Lattice constant a: theory against experiment

DyMn4Al8 (I4/mmm). Calculations give 8.832 Å with GGA-PBE. Measurements give 8.854 Å (diffraction).

NiSi2 (Fm-3m). Calculations give 5.39 Å with GGA-PBEsol, 5.444 Å with GGA-PBE, 5.358 Å with LDA and 5.384 Å with r²SCAN. Experiment gives 5.395 Å (fluorite) and 5.406 Å (cubic).

Na2O2 (P-62m). Calculations give 6.182 Å with PBE0, 6.382 Å with revPBE, 6.201 Å with GGA-PBEsol, 6.057 Å with LDA and 6.186 Å with HSE. Measurements give 6.22 Å (hexagonal) and 6.208 Å (diffraction).

delafossite AgCrO2 (R-3m). Calculations give 2.846 Å with GGA-PBEsol and 2.995 Å with r²SCAN. Measurements give 2.984 Å (delafossite, quoted from earlier experiment), 2.983 Å (295 K, powder XRD) and 2.985 Å (diffraction).

thorianite (ThO2). Calculations give 5.58 Å with HSE, 5.583 Å with PBE0, 5.522 Å with LDA, 5.557 Å with GGA-PBEsol and 5.616 Å with GGA-PBE. Experiment gives 5.59 Å (cubic) and 5.595 Å (thorianite, fluorite type).

MnNiGe (P63/mmc). Calculations give 4.01 Å with GGA-PBEsol. Measurements give 4.066 Å (Ni2In type) and 4.06 Å (NiAs type).

Tl2O3 (Ia-3). Calculations give 10.54 Å with PBE0, 10.54 Å with HSE, 10.6 Å with GGA-PBEsol, 10.61 Å with r²SCAN and 10.76 Å with GGA-PBE. Measurements give 10.59 Å (D5_3 (bixbyite type), diffraction), 10.52 Å (avicennite, bixbyite type), 10.543 Å (avicennite, diffraction) and 10.536 Å (diffraction).

Na2CaV4O12 (P4/nbm). Calculations give 10.35 Å with GGA-PBEsol. In the lab it is 10.438 Å (powder diffraction).

NaGaTe2 (I4/mcm). Calculations give 8.23 Å with HSE and 8.093 Å with GGA-PBEsol. Experiment gives 8.22 Å.

half-Heusler LiMgSb. Calculations give 6.607 Å with GGA-PBEsol. In the lab it is 6.628 Å (cubic MgAgAs type (C1b, half-Heusler), X-ray powder diffraction) and 6.61 Å.

Rb2LiVF6 (Fm-3m). Calculations give 8.177 Å with r²SCAN. Experiment gives 8.248 Å (cubic elpasolite, high-pressure form).

Sr3SmRhO6 (R-3c). Calculations give 9.726 Å with GGA-PBEsol. In the lab it is 9.786 Å (powder X-ray diffraction).

Y3Co13B2 (P6/mmm). Calculations give 4.976 Å with GGA-PBE. Experiment gives 5.006 Å (298 K).

LaBi3 (Pm-3m). Calculations give 5.025 Å with GGA-PBE, 4.939 Å with GGA-PBEsol and 5.008 Å with r²SCAN. In the lab it is 4.99 Å.

Rb2HgSnTe4 (I-42m). Calculations give 8.748 Å with GGA-PBEsol. Experiment gives 8.766 Å (100 K, diffraction).

HoPtBi (F-43m). Calculations give 6.656 Å with GGA-PBEsol. Experiment gives 6.632 Å (powder X-ray diffraction).